* Ca3STe2 (P-3m1, no. 164): PBEsol theoretical lowest direct band-gap energy E_dir 2.180 eV
* ordered In0.25Al0.75As (Amm2, no. 38), using the InAl3P4 cell parameters: PBEsol theoretical lowest direct band-gap energy E_dir 1.042 eV
* Ba2BiNbO6 (C2/m, no. 12), -0.8% [001] uniaxial strain: HSE06 theoretical lowest direct band-gap energy E_dir 3.138 eV [lab value: Ba2BiNbO6 (double perovskite, R-3): smallest direct gap = 3.24 eV (film, UV-vis transmission and reflection)]
* anhydrite (anhydrous calcium sulfate) (Cmcm, no. 63), -1.6% [100] uniaxial strain: LC-ωPBE theoretical lowest direct band-gap energy E_dir 14.44 eV